Calculated properties

ScAgSSe (space group R-3m); MACE-MPA-0 (machine-learned potential) (remark: without LO-TO splitting); maximum zone-center phonon frequency (no LO-TO splitting) 278 1/cm
wurtzite aluminum arsenide (space group P6₃mc); PET-OMAD-S (machine-learned potential) (remark: without LO-TO splitting); maximum zone-center phonon frequency (no LO-TO splitting) 355 1/cm [lab value: AlAs (zinc blende, F-43m): highest zone-centre phonon 363 cm⁻¹ (Raman)]
tetragonal ordered CsCaAs₀.₅P₀.₅ (space group P4mm); DFT (r2SCAN) (remark: without LO-TO splitting); maximum zone-center phonon frequency (no LO-TO splitting) 235 1/cm
rhombohedral Ti-W compound Ti₃W₂ (space group R3̄m); SevenNet-0 (machine-learned potential) (remark: without LO-TO splitting); maximum zone-center phonon frequency (no LO-TO splitting) 227 1/cm